| Formula | Symmetry | Case | Theory | Remark | Result | lab value |
|---|---|---|---|---|---|---|
| Na2Ca2Ta3O10 | I4/mmm | - | DFT (r2SCAN) | - | net magnetization 0.00 μB per atom | - |
| AlPSe2S2 | P222 | - | hybrid DFT (HSE06) | - | ΔH_f -0.59 eV atom⁻¹ | - |
| Pb4 Pd15 Sc1 | P4/mmm, tetragonal | (1 1 5) face | DFT (r2SCAN) | - | E_surf 1.21 J m-2 | - |
| Ca2 Cd1 P2 | Cmc21, orthorhombic | - | DFT (r2SCAN) | - | mean atomic volume 23.8 Å3/atom | volume = 23.95 Å³/atom (296 K, diffraction) |
| CuBeGaSe3 | Cm | (010) surface | DFT (r2SCAN) | - | E_surf 0.41 J m-2 | - |
| Ag1 Ba2 In1 O4 | P4/mmm, tetragonal | (1 1 0) face | DFT (r2SCAN) | - | ionization potential (IP) 5.10 eV | - |
| Ba1 Hg1 O2 | R-3m, rhombohedral | - | DFT (r2SCAN) | - | net magnetization 0.00 μB per atom | - |
| Hf4C3N | R-3m | - | DFT (r2SCAN) | - | bulk modulus K 252 GPa | - |
| CuAlGeSe4 | I-4 | - | hybrid DFT (HSE06) | - | calculated energy band gap 2.02 eV | CuAlGeSe4 (tetragonal): band gap = 2.25 eV |
| Al3 Ir2 Sr1 | P6/mmm, hexagonal | - | DFT (r2SCAN) | - | ρ 8.36 g cm⁻³; energy above the convex hull of competing phases 165 meV/atom; E_coh 5.13 eV atom⁻¹; N(E_F) 0.44 per eV per atom | - |
| LaRh3B2 | P6/mmm | (11-21) surface | DFT (r2SCAN) | - | E_surf 1.59 J m-2 | - |
| C1 Ni1 Th2 | Cmcm, orthorhombic | (1 0 1) face, no spin | DFT (r2SCAN) | - | E_surf 1.07 J m-2 | - |
| CsCrN2 | Fd-3m | - | DFT (r2SCAN) | - | calculated energy band gap 0.00 eV | - |
| Al1 B6 Hf2 | P6/mmm, hexagonal | (0001) face | DFT (r2SCAN) | - | E_surf 1.43 J m-2 | - |
| potassium tetraoxotechnetate(VII) | P21/c, monoclinic | - | r²SCAN+rVV10 | - | mean atomic volume 17.2 Å3/atom | KTcO4 (I41/a): volume = 16.99 Å³/atom (diffraction) |
| Rb2 Sn1 Te5 | I4/mcm, tetragonal | - | the Wannier-Mott model (on r²SCAN's masses and permittivity) | by the Wannier-Mott model | calculated exciton binding energy included in the optical gap 0.02 eV | - |